Simulation summary

compound & symmetry & system & functional & remark & result & measured \\
\hline
cubic MnTe & #225 & - & r²SCAN & not the ground state & electronic density of states near the Fermi level (within about 0.2 eV) 0.183 states/eV per atom; average vF 4.580 10⁵ m/s; spin polarization near EF 60.56 %; highest spin magnetic moment among all atomic sites 4.495 Bohr magnetons & MnTe (P63/mmc): ordered moment = 4.62 μB (for Mn, at 2 K, by neutron diffraction, on a single crystal) \\
VW2CN2 & Cm & +3% biaxial strain in the (010) plane & r²SCAN & - & electronic density of states near the Fermi level (within about 0.2 eV) 0.358 states/eV per atom & - \\
monoclinic Co2SiWO7 & #8 & - & mBJ & - & highest spin magnetic moment among all atomic sites 2.791 Bohr magnetons & - \\
orthorhombic GeSe2 & #72 & - & PET-MAD-S 1.6+D3(BJ) (machine-learned potential) & - & volume 29.1 A^3/atom & - \\
tetragonal NaNbO2S & #123 & under 10 GPa pressure & B3LYP+D3(BJ) & - & calculated energy band gap 2.12 eV & - \\
monoclinic Cs3TbV2O8 & #11 & - & PBE+U & 4f levels left out & calculated band gap on the k-point mesh, which may exceed the true gap (0 if below 0.1 eV) 3.39 eV & - \\
gamma-TiH & #131 & -1.2% (001) biaxial strain & MACE-MPA-0 (machine-learned potential) & - & strain energy 1.005 meV per atom; direction-averaged in-plane stress σip (positive for tension) -1.401 GPa & - \\
monoclinic ScYN2 & #5 & - & PBE & - & volume 13.2 A^3/atom & - \\
orthorhombic BaGeZr2O6 & #25 & - & HSE06@PBE & - & calculated energy band gap 4.67 eV & - \\
Zn5S3Te2 & C2 & +2% uniaxial strain along [010] & r²SCAN & - & calculated energy band gap 2.08 eV & - \\
rhombohedral GeBi2S2Te2 & #160 & - & PET-OMAD-S (machine-learned potential) & doubtful: it includes the strain energy of another functional's geometry & formation enthalpy -0.18 eV per atom & - \\
15R-ZnS & - & - & PBE & - & volume 20.2 A^3/atom & volume = 19.85 Å³/atom (15-layer polytype, diffraction) \\